* Na3Au2InO4 in I222: r²SCAN computed band gap 1.49 eV
* BaPtO₃ (barium platinum oxide) in No. 63, temperature: 300: Boltzmann equation in PET-MAD, on a structure that the potential relaxed and DFT didn't share of the lattice thermal conductivity that is tunnelling between modes at 300 K by the Boltzmann equation in a learned potential 0.78 %, share of the heat-carrying phonons' scattering that is by four-phonon collisions at 300 K by the Boltzmann equation in a learned potential 7.1 %, free path beyond which half of the heat is carried at 300 K by the Boltzmann equation in a learned potential 51.9 nm, lattice thermal conductivity along a at 300 K by the Boltzmann equation in a learned potential 36.19 W/(m K), lattice thermal conductivity along b at 300 K by the Boltzmann equation in a learned potential 11.51 W/(m K), lattice thermal conductivity along c at 300 K by the Boltzmann equation in a learned potential 18.66 W/(m K)
* Be₂Al₂O₅ (beryllium aluminum oxide) in No. 33: r²SCAN density 2.94 g/cm³, energy above competing phases 115 meV/atom, cohesive energy 6.28 eV/atom
* YC (yttrium carbide) in No. 12: isotropic Eliashberg theory in r²SCAN superconducting temperature by isotropic Eliashberg theory 2.6 K
* K₂OsO₄ (potassium osmium oxide) in No. 55: HSE06 computed band gap 1.87 eV
* Be₂SiC₂ in No. 73: r²SCAN+rVV10 net moment 0.00 μB per atom
* Mn₂Si₃ (manganese silicide) in No. 116, (113)-oriented surface: r²SCAN surface energy 1.50 J/m²
* Ta₅B₁₂ (tantalum boride) in No. 166: r²SCAN phonon-limited resistivity at 300 K along the best direction in r2SCAN 12.30 μΩ cm, ratio of the highest to the lowest resistivity by direction in r2SCAN 1.40, phonon-limited resistivity at 77 K by Ziman's formula in r2SCAN 1.22 μΩ cm, rise of the phonon-limited resistivity with temperature at 300 K in r2SCAN 0.478 % per K, Drude lifetime of the electrons at 300 K in r2SCAN 24.9 fs, plasma energy in r2SCAN 3.80 eV
* MnFe2Pt in P4/mmm: r²SCAN shear modulus 45 GPa, Young's modulus 123 GPa
* ScZr₃N (scandium zirconium nitride) in No. 221: r²SCAN, from the Fermi surface mean plasma frequency 3.37 eV
* Ga₃Te₂Se in No. 63, temperature: 300: r²SCAN+rVV10 lattice thermal conductivity along c at 300 K by the Boltzmann equation in r2SCAN 1.39 W/(m K)
* Ca₂Hg₁₁Pb₅ intermetallic in No. 189: r²SCAN density 11.33 g/cm³, energy above competing phases 54 meV/atom, cohesive energy 1.44 eV/atom, states at Fermi level 0.35 per eV per atom
* KSbP₂S₆ (100) surface in No. 4: r²SCAN surface energy 0.15 J/m²
* ScHfInN in P-6m2: r²SCAN volume 16.9 Å³ per atom
* SrFe₂O₄ (strontium iron oxide) in No. 29: r²SCAN volume 14.3 Å³ per atom [measured: SrFe2O4 (P21/c): volume = 14.32 Å³/atom (diffraction)]
* KCdGaSb₂ (potassium cadmium gallium antimonide) in No. 62: HSE06+D3 net moment 0.00 μB per atom
* CuMg₃O₄ (copper magnesium oxide) in No. 140: r²SCAN+U bulk modulus 168 GPa
* Ba6Ni5O15 in R32, temperature: 300: Boltzmann equation in the hybrid HSE06 mean width of the phonons, as a share of their frequency, at 300 K by the Boltzmann equation in HSE06 5.47 %, share of the lattice thermal conductivity that is tunnelling between modes at 300 K by the Boltzmann equation in HSE06 23.10 %
* MgHg₅S₆ (magnesium mercury sulfide) in No. 5, wavelength: 193: HSE06 with independent particles absorption coefficient at 193 nm on HSE06's bands 112.90 per μm, electronic permittivity by independent particles on HSE06's bands 5.70
* WO₃ (tungsten oxide) in No. 168, (101̄0)-oriented surface: r²SCAN ionization potential 8.14 eV
* Rb₂MgGeTe₄ in No. 5: r²SCAN electronic permittivity by r2SCAN 5.30
* Y₂InN (yttrium indium nitride) in No. 63: r²SCAN (remark: the magnetic order is undecided) net moment 0.15 μB per atom
* Au₂Zn₃ intermetallic in No. 164: G₀W₀@r²SCAN lifetime of electrons at 2 eV by G0W0 14.6 fs, inelastic mean free path of electrons at 2 eV by G0W0 16.8 nm, inelastic mean free path of electrons at 5 eV by G0W0 3.9 nm, lifetime of holes at 2 eV by G0W0 9.8 fs, inelastic mean free path of holes at 2 eV by G0W0 9.3 nm
* Sr₂HgSn intermetallic in No. 225, temperature: 600, bands: hse06, carriers: holes, doping: 19: phonons at Γ and the response to a field (r²SCAN) static permittivity, as AMSET was given it 72.1, polar phonon's effective energy 11 meV
* inverse perovskite LiSrH₃: r²SCAN+rVV10, under hydrostatic pressure bulk modulus under hydrostatic pressure 46 GPa
* K2ZnSiS4 in C2/c: HSE06 computed band gap 4.28 eV
* Si₂TeSe₃ in No. 5: r²SCAN+rVV10 volume 27.6 Å³ per atom
* Ca₂MoO₅ (calcium molybdenum oxide) in No. 5: HSE06 computed least direct gap 4.57 eV, computed band gap with spin-orbit coupling 4.51 eV, density 3.52 g/cm³, energy above competing phases 56 meV/atom
* K₂NaSbSe₂S₂ in No. 42: r²SCAN+rVV10 density 3.34 g/cm³, energy above competing phases 4 meV/atom, cohesive energy 3.18 eV/atom
* Rh₃Ir₅Sb₈Se₆S₂ in No. 1: r²SCAN energy of formation -0.58 eV per atom
* CaTa3ON5 in Iba2: HSE06 (remark: without LO-TO splitting) top optical phonon 920 cm⁻¹
* LuAlO₃ (lutetium aluminum oxide) in No. 185: HSE06 computed band gap 5.63 eV